WB (tungsten monoboride) [P6̄m2, #187]; PBE; bulk modulus K: 290 GPa [experimental value: WB (I41/amd): bulk modulus = 381 GPa (powder, radial X-ray diffraction in a diamond anvil cell to 36 GPa)]
ZrOS [P213], no spin; r2SCAN+rVV10; bulk modulus K: 147 GPa
BaAg3Ge2 [P6/mmm]; r2SCAN; bulk modulus K: 61 GPa
heazlewoodite-type nickel subselenide; PBE; bulk modulus K: 105 GPa
ZrCd₂Tl [P4/mmm, #123]; r2SCAN; bulk modulus K: 86 GPa
BaPt2 [P6/mmm]; PBE; bulk modulus K: 77 GPa
YCu₂ [P6/mmm, #191]; r2SCAN; bulk modulus K: 88 GPa
ZrMoGe [Pnma, #62]; r2SCAN; bulk modulus K: 179 GPa
ordered ThSe₁.₅S₀.₅ [P2₁/m, #11]; r2SCAN+rVV10; bulk modulus K: 96 GPa
KIBr₂ [Pnma, #62]; r2SCAN+rVV10; bulk modulus K: 15 GPa
YPtHg [Pnma]; r2SCAN; bulk modulus K: 106 GPa
ScMgPd₂ [Fm3̄m, #225]; r2SCAN; bulk modulus K: 112 GPa